Calculated properties

Hf3CaS6 (R-3, #148) | r²SCAN+rVV10 | E_form: -1.91 eV per atom
Sn7TiMg8N16 (P1, #1) | DFT-r2SCAN | E_form: -0.62 eV per atom
ReSiB3As4 (P3m1, #156) | DFT-r2SCAN | E_form: -0.07 eV per atom
B3AsSe2 (R3m, #160) | r²SCAN+rVV10 | E_form: -0.15 eV per atom
Sn2K2Se3 (I213, #199) | DFT-r2SCAN | E_form: -0.87 eV per atom
InSi2P (P21) | r²SCAN+rVV10 | E_form: -0.08 eV per atom
ordered NiIn0.5Ga0.5 (Pmm2, #25) | DFT-r2SCAN | E_form: -0.30 eV per atom
anti-bixbyite magnesium nitride | DFT-r2SCAN | E_form: -0.92 eV per atom [expt.: formation enthalpy -461 kJ/mol (cubic)]
Ru4Nb2ScEr (P4/mmm, #123) | DFT-r2SCAN | E_form: -0.50 eV per atom
lithium chloride (LiCl) (F-43m, #216) | DFT-r2SCAN | E_form: -2.06 eV per atom [expt.: LiCl (Fm-3m): formation enthalpy -408.5 kJ/mol (compiled standard enthalpy)]
TiPbS3 (Pnma, #62) | DFT-r2SCAN | E_form: -1.15 eV per atom
Sn2Sr3O5S2 (I4/mmm, #139) | r²SCAN+rVV10 | E_form: -2.36 eV per atom
VMg4O5 (P-3m1, #164) | r²SCAN+U | E_form: -2.81 eV per atom
MnW3 (Fm-3m, #225) | r²SCAN+rVV10 | E_form: 0.16 eV per atom
Ni6BaKCs4O12 (P-1, #2) | r²SCAN+U | E_form: -1.36 eV per atom
V2CaO5 (Pmmn, #59) | r²SCAN+U | E_form: -2.81 eV per atom